| formula | symmetry | system | method | remark | result | experiment |
|---|---|---|---|---|---|---|
| (1 0 0)-oriented Ni7 Pd3 surface | #12 | 6.4 Å slab | PBEsol | - | work function 4.66 eV | - |
| (0001)-oriented Nb3 Se4 surface | #176 | 3.4 Å slab | MS0 | doubtful: it includes the strain energy of another functional's geometry | surface energy 0.57 J/m2 | - |
| Cd1 Mg1 Se3 Zn1 | #186 | - | LDA | doubtful: it includes the strain energy of another functional's geometry | energy of formation -0.77 eV/atom | - |
| (1 0 0)-oriented orthorhombic Ag3Sn surface | - | 4.8 Å slab | LDA | - | density of states within about 0.2 eV of the Fermi level 0.511 states/eV per atom | - |
| WAlC2 | P3m1 | N substituting for C (next to 1 Al and 3 W), 1 in 18 | PBEsol | - | substitution energy -1.62 eV | - |
| Co1 Ge1 Ni1 | #189 | - | PBEsol | - | volume 11.4 Å³/atom | - |
| Ca2PtAl3 | P63/mmc | neutral Al vacancy, 36-atom cell, from the pure elements | HSE06 | doubtful: it includes the strain energy of another functional's geometry | defect formation energy 1.80 eV | - |
| Ba4 Ni1 O6 | #167 | neutral Li interstitial defect (Li_i), 44-atom cell, μ_i = μ_i(pure element) | r2SCAN | - | defect formation energy -0.76 eV | - |
| (1 0 0)-oriented C1 K2 N2 surface | #12 | 5.4 Å slab | HISS | - | ionization energy 3.61 eV | - |
| (0 1 0)-oriented Co2 Ni4 Pt1 surface | #44 | 7.0 Å slab | EAM (force field) | - | surface energy 2.14 J/m2 | - |
| As1 Cu1 K1 Rb1 | #11 | substitutional Cs impurity at the Rb site (Cs_Rb), 1 out of 8 | PBEsol | - | substitution energy -0.01 eV | - |
| Al1 In5 P4 Sb2 | #1 | substitutional As impurity at the P site (As_P) (site 2 of 4), 1 out of 8 | PBEsol+D3 | doubtful: it includes the strain energy of another functional's geometry | substitution energy 0.05 eV | - |
| Hf4 Mg1 S8 | #12 | neutral Hf monovacancy (V_Hf) (site 1 of 2), 26-atom cell, μ_i = μ_i(pure element) | SevenNet-0 (machine-learned potential) | - | defect formation energy 4.10 eV | - |
| (0 1 0)-oriented Mg1 Se4 V2 surface | #12 | 6.8 Å slab | r2SCAN | - | electron affinity 4.72 eV | - |
| Ba2 La1 O6 Ru1 | #148 | substitutional Ta impurity at the Ba site (Ta_Ba), 1 out of 6 | mTASK | - | net spin moment of the cell 6 μB; largest spin moment on one atom 1.760 μB | - |
| Al2 B3 N6 Sc1 | #8 | substitutional Sn impurity at the Al site (Sn_Al) (site 2 of 2), 1 out of 6 | r2SCAN | - | net spin moment of the cell 1 μB; largest spin moment on one atom 0.235 μB | - |
| Mo2 S1 Se2 Te1 | #156 | neutral Mo monovacancy (V_Mo) (next to 3 S and 3 Se), 24-atom cell, μ_i = μ_i(pure element) | rSCAN | doubtful: it includes the strain energy of another functional's geometry | defect formation energy 5.87 eV | - |
| NpS2 | P4/nmm | Sb substituting for S (5-fold site), 6.25% Sb | rev-vdW-DF2 | - | density of states within about 0.4 eV of the Fermi level 1.926 states/eV per atom; spin polarisation near the Fermi level 81.45 %; net spin moment of the cell 26.63 μB; largest spin moment on one atom 3.501 μB | - |
| (11-20)-oriented Au3 In3 Pd1 Sn3 surface | #156 | 6.7 Å slab | HSE06 | - | calculated band gap 0.00 eV | - |
| Ca1 O3 Sn1 | #148 | substitutional Sc impurity at the Ca site (Sc_Ca), 1 out of 14 | HSE06 | - | calculated widest gap near the Fermi level 4.550 eV; calculated gap between filled and empty levels 0.000 eV | undoped Ca1 O3 Sn1 (R-3): band gap 4.4 eV (powder, optical absorption) |
| In4GaAl2As7 | R3m | neutral Al vacancy (site 2 of 2), 42-atom cell, from the pure elements | BEEF-vdW | doubtful: it includes the strain energy of another functional's geometry | defect formation energy 2.52 eV | - |
| SiO2 | Pmma | F substituting for O (site 2 of 4), 1 in 24 | r2SCAN+D4 | - | net spin moment of the cell 1 μB | - |
| Re2 S1 Se3 | #2 | nanosheet, 2 layers thick | HSE06+D3 | - | electron affinity 3.88 eV | - |
| La2Ir4GaAs3 | P-4m2 | neutral As vacancy (5-fold site), 30-atom cell | r2SCAN | - | mean outward shift of the defect site's first shell of neighbours 0.001 Å; largest shift of a host atom 0.289 Å | - |